First-principles data

According to LAK, cubic MnVK2F6 (space group Fm-3m, no. 225) has a V/N of 14 Å^3/atom.
According to PET-MAD-S 1.6 (machine-learned potential), triclinic AuPbSnI7 (space group P1, no. 1) has a V/N of 40 Å^3/atom.
At the r2SCAN level, tetragonal TaNa3S4 (space group I-42m, no. 121) shows a V/N of 28 Å^3/atom.
At the PBEsol level, LaEr2In (space group P4/mmm) shows a V/N of 30 Å^3/atom.
At the HSE06 level, orthorhombic BaAsF (space group Cmcm, no. 63) (under biaxial strain of +1% in the (001) plane) shows a V/N of 25 Å^3/atom.
According to HSE06, wurtzite InSb (ε_[0001] = -0.75%, uniaxial) has a V/N of 35 Å^3/atom. Experimentally, unstrained InSb (F-43m) has a volume of 33.85 Å³/atom (diffraction).
According to HSE12, monoclinic Co2RuLa (space group C2/m, no. 12) (remark: doubtful) has a V/N of 20 Å^3/atom.
At the r2SCAN level, stannite CdCu2SiTe4 (under biaxial strain of +1% in the (001) plane) shows a V/N of 28 Å^3/atom.
At the MACE-MPA-0 (machine-learned potential) level, rhombohedral Zn7Se6Te (space group R3m, no. 160) shows a V/N of 25 Å^3/atom.
According to PET-OMat-S (machine-learned potential), monoclinic SrBa3Si2S8 (space group C2, no. 5) has a V/N of 28 Å^3/atom.
At the r2SCAN level, Rb2NaGaI4 (space group P2/m) shows a V/N of 42 Å^3/atom.
At the r2SCAN level, tetragonal Al2Ga3As5 (space group I-4m2, no. 119) shows a V/N of 23 Å^3/atom.
According to PET-OMAD-S (machine-learned potential), In4NAs3 (space group Cm) has a V/N of 25 Å^3/atom.
According to r2SCAN, monoclinic AlScSi2O7 (space group C2, no. 5) has a V/N of 10 Å^3/atom.
According to rev-vdW-DF2, rhombohedral ZnSiN2 (space group R3m, no. 160) (pressurized to 20 GPa) has a V/N of 10 Å^3/atom.
At the WC level, tetragonal AlGa3Ba (space group I4mm, no. 107) shows a V/N of 22 Å^3/atom.